Sr2ZnReO6 (I4/m): theory against experiment

Lattice constant c: calculated: r²SCAN 8.099 Å | measured: 8.005 Å (neutron diffraction)
Volume: calculated: SevenNet-l3i5 (machine-learned potential) 12.86 Å³/atom; GGA-PBEsol 12.35 Å³/atom; GGA-PBE 12.75 Å³/atom; r²SCAN 12.4 Å³/atom | measured: 12.46 Å³/atom (diffraction)
Lattice constant a: calculated: r²SCAN 5.551 Å | measured: 5.579 Å (diffraction)